formula; symmetry; case; theory; remark; result; lab value
Ru2TiGe; Fm-3m; -; OFR2; -; enthalpy of formation -0.71 eV atom⁻¹; -
Na2Be4(B2O5)(BO3)2; P1; -; HSE06+D3; -; enthalpy of formation -2.62 eV atom⁻¹; -
half-Heusler HfCoSb; -; -; BEEF-vdW; -; lattice parameter a 6.085 angstrom; a = 6.038 Å
matlockite-type strontium fluorochloride; -; -; r2SCAN+D4; -; "second-order elastic constant C33 78.0 GPa; second-order elastic constant C44 30.5 GPa; second-order elastic constant C66 32.6 GPa"; C33 = 76.8 GPa (ultrasonic and Brillouin scattering), C44 = 28.7 GPa (ultrasonic and Brillouin scattering), C66 = 31.5 GPa (ultrasonic and Brillouin scattering)
LiI; Fm-3m; on the r2SCAN+rVV10 structure; PBEsol; on the structure from r²SCAN+rVV10; ion-clamped dielectric constant 4.25; electronic permittivity = 3.8 (tabulated)
Pd2ZrGa; Fm-3m; -; r2SCAN; -; cohesive energy 4.92 eV atom⁻¹; -
rutile CrO2; P42/mnm; -; LDA; -; "longitudinal velocity of sound 9.30 km s⁻¹; transverse acoustic velocity 4.88 km s⁻¹; Debye characteristic temperature 764 K"; -
gamma′-trinickel aluminide; -; -; optB86b-vdW; -; Ni spin moment 0.26 μ_B; ordered moment = 0.075 μB (cubic Cu3Au type (L1_2), for Ni, magnetisation)
Be; P63/mmc; -; r2SCAN+D4; -; compression modulus 126 GPa; bulk modulus = 119 GPa (isothermal)
LaAu2Ge2; I4/mmm; -; r2SCAN; -; enthalpy of formation -0.65 eV atom⁻¹; -
rock-salt ytterbium phosphide; -; -; LDA; -; lattice parameter a 5.450 angstrom; a = 5.555 Å (NaCl type)
zircon-type thulium phosphate; -; -; optB88-vdW; without LO-TO splitting; highest Γ-point phonon frequency 1029 cm⁻¹; highest zone-centre phonon = 1061 cm⁻¹ (295 K, micro-Raman)
lithium iron phosphate; Pnma, No. 62; after r2SCAN+U structural relaxation; HSE06; on the structure from r²SCAN+U; ion-clamped dielectric constant 2.91; -
Nb4AlC3; P63/mmc, No. 194; -; BLYP; -; compression modulus 196 GPa; -
hexagonal sodium antimonide; P63/mmc, No. 194; -; SCAN; -; calculated band gap Eg 0.94 eV; band gap = 1.1 eV (hexagonal, Na3As type, n-type)
rutile titanium dioxide; P42/mnm, No. 136; -; r2SCAN; -; enthalpy of formation -3.30 eV atom⁻¹; formation enthalpy = -943.9 kJ/mol, or -3.261 eV/atom (298 K, CODATA review of thermochemical data)
tetragonal thallium indium diselenide; I4/mcm, No. 140; -; SCAN; -; calculated band gap Eg 0.95 eV; band gap = 1.2 eV (indirect)
BaCuB2O5; C2, No. 5; -; PBEsol+U; on the crystal relaxed again in that, with a U of 7 eV on Cu; ion-clamped dielectric constant 3.47; -
LaNi; Cmcm, No. 63; -; r2SCAN+D3; -; enthalpy of formation -0.25 eV atom⁻¹; formation enthalpy = -49.6 kJ/mol (298 K, high temperature calorimetry)
Cs2Hg6S7; P42nm; -; B3LYP; -; average volume per atom 30.4 A^3/atom; volume = 27.62 Å³/atom (215 K, diffraction)
hexagonal close-packed rhenium; -; -; r2SCAN; -; "second-order elastic constant C33 710 GPa; second-order elastic constant C44 157 GPa; second-order elastic constant C66 182 GPa"; C33 = 717 GPa (hexagonal, single crystal, 293 K, ultrasonic), C44 = 161 GPa (hcp), C66 = 171.4 GPa (hexagonal, single crystal, 298 K)
nichromite (nickel chromite); -; -; HSE06; -; calculated minimum vertical gap between the valence and conduction bands 3.61 eV; optical gap = 1.8 eV (spinel, ceramic, 298 K, UV-Vis absorption)
bcc iron; -; -; r2SCAN+rVV10; -; "longitudinal velocity of sound 5.88 km s⁻¹; transverse acoustic velocity 2.95 km s⁻¹; Debye characteristic temperature 428 K"; longitudinal speed of sound = 5950 m/s (298 K, electrolytic iron), transverse speed of sound = 3.26 km/s, Debye temperature = 477 K (from elastic constants, low-temperature limit)
rhombohedral Bi2Te3; R-3m; -; optB86b-vdW; -; average volume per atom 35.0 A^3/atom; volume = 33.95 Å³/atom (diffraction)